Calculated properties

rev-vdW-DF2 run on ZrS2 (Pca2_1), -0.75% [100] uniaxial strain finished: hole mass (harmonic mean over directions) = 0.408 m_e
DFT (PBEsol) run on CoAgCu (Imm2) finished: magnetic moment = 0.53 μB/atom
DFT (PBE) run on RuPtPd2Si4 (Pm) finished: density = 8.754 g/cm³, mean distance to the nearest neighbour = 2.441 Å, lattice constant a = 5.651 Å, lattice constant b = 3.317 Å, lattice constant c = 6.287 Å, β of the conventional cell = 90.31 °
DFT (PBEsol) run on Co2B (I4/mcm), in the Mo2B lattice finished: magnetic moment = 0.90 μB/atom [experiment: unstrained Co2B (Al2Cu type, I4/mcm): saturation moment per atom = 0.507 μB (bulk magnetic measurements)]
SevenNet-0 (machine-learned potential) run on Bi2O2Se (I4/mmm), (110) in-plane biaxial strain of +1.6% finished: volume = 19.5 Å³/atom [experiment: unstrained Bi2O2Se (I4/mmm): volume = 18.49 Å³/atom (diffraction)]
rigid-ion Morse (force field) run on Mg3ZnO4 (P4/mmm) finished: volume = 9.4 Å³/atom
PW91 run on Cs2CuInCl6 (Fm-3m) finished: density of states at the Fermi level = 0.081 states/eV per atom
DFT (PBEsol) run on HfZrGe2O8 (P422) finished: density = 7.394 g/cm³, mean distance to the nearest neighbour = 1.859 Å, lattice constant a = 5.098 Å, lattice constant c = 4.692 Å, mean distance from the Ge site to its 4 nearest neighbours = 1.793 Å
DFT (PBEsol) run on HfSiO4 (Cmmm), [010], [100] shear strain component = +1.5% finished: electron effective mass = 0.52 m_e
SCAN run on CaB2PtO6 (R-3), (10-10) in-plane biaxial strain of +0.5% (remark: doubtful) finished: hole mass (harmonic mean over directions) = 2.159 m_e
LAK run on NbN (Fm-3m) finished: density of states within about 0.2 eV of the Fermi level = 0.453 states/eV per atom
DFT (LDA) run on Mn3GaN (Pm-3m), ferromagnetic configuration finished: magnetic moment = 0.54 μB/atom
DFT (PBEsol) run on MgLuIn3Tl3 (P-4m2), (001) in-plane biaxial strain of +1% finished: lattice constant a = 4.585 Å, lattice constant c = 9.410 Å, density = 9.713 g/cm³, mean distance to the nearest neighbour = 3.242 Å, shortest distance from Tl to its first shell of neighbours = 3.242 Å, longest distance from Tl to its first shell of neighbours = 3.313 Å
DFT (PBEsol) run on GeSi5C5Sn (Cm), [100], [010] shear strain component = +1.2% finished: density of states within about 0.4 eV of the Fermi level = 0.094 states/eV per atom, energy relative to the unstrained cell = 0.479 meV/atom, shear stress = 1.057 GPa
DFT (LDA) run on MgBi (P-6m2), (0001) in-plane biaxial strain of +2% (remark: without LO-TO splitting) finished: highest zone-center phonon = 213 cm-1
DFT (PBE) run on α′-CoFe, -3% biaxial strain in (001), no Poisson relaxation finished: theoretical band gap = 0.00 eV [experiment: unstrained CoFe (phase not stated): band gap = 0 eV (metallic, no gap)]
PET-OMat-S+D3(BJ) (machine-learned potential) run on Cd4Mn2Se3Te3 (Pm) finished: lowest optical phonon at the zone centre (negative if imaginary) = 22.48 cm⁻¹
DFT (PBE) run on Pd5PtSn2 (Pmm2), at 2.5 GPa finished: volume = 16.3 Å³/atom
PET-OMat-S (machine-learned potential) run on ZrSiC2 (R3m) finished: lowest optical phonon at the zone centre (negative if imaginary) = 136.8 cm⁻¹
DFT (PBE) run on LiInO2 (I4_1/amd), +2% uniaxial deformation along [001], cell otherwise fixed (remark: without LO-TO splitting) finished: highest zone-center phonon = 524 cm-1
DFT (PBEsol) run on cotunnite (PbCl2) (Pnma) finished: lattice constant a = 7.546 Å, lattice constant b = 4.486 Å, lattice constant c = 9.075 Å, density = 6.013 g/cm³, mean distance to the nearest neighbour = 2.848 Å [experiment: a = 7.608, b = 4.525, c = 9.03 Å (diffraction, on the paper's own axes), density = 5.85 g/cm³ (cotunnite)]
HSE06@PBE run on SnO (Pmn21), +1.8% shear strain between [001] and [100] finished: theoretical smallest direct gap = 2.556 eV [experiment: unstrained SnO (P4/nmm): smallest direct gap = 2.5 eV]
hybrid DFT (HSE06) run on tetragonal PbTiO3 (P4mm) finished: theoretical band gap = 3.18 eV
DFT (PBEsol) run on In4GaAs3Sb2 (Cm), (010) in-plane biaxial strain of -0.8% finished: volume = 29.1 Å³/atom
WC run on CrWN2 (P6_3/mmc) (remark: doubtful) finished: theoretical band gap = 0.00 eV
DFT (PBEsol) run on SnGe7 (P3m1) finished: formation energy = 0.04 eV/atom
DFT (PBEsol) run on Si2CGe (P-4m2) finished: theoretical band gap = 0.00 eV
DFT (PBE) run on Zr2PtNiSi4 (Pm) finished: density of states within about 0.2 eV of the Fermi level = 0.290 states/eV per atom
WC run on MgZnO2 (R3m), +1% biaxial strain in the (0001) plane finished: volume = 12.1 Å³/atom
PBE+D3(BJ) run on BiSb3Se4Te2 (Pm), +3% biaxial strain in (001), no Poisson relaxation finished: theoretical band gap = 0.31 eV
DFT (PBE) run on K2NiF6 (Fm-3m) finished: density = 2.943 g/cm³, mean distance to the nearest neighbour = 2.061 Å, lattice constant a = 8.273 Å, mean distance from the K site to its 12 nearest neighbours = 2.936 Å [experiment: a = 8.11 Å (cubic)]
DFT (PBE) run on Ta3Nb4Ru7 (P4mm), +2.25% biaxial strain in the (001) plane finished: strain normal to the (001) plane = -2.785 %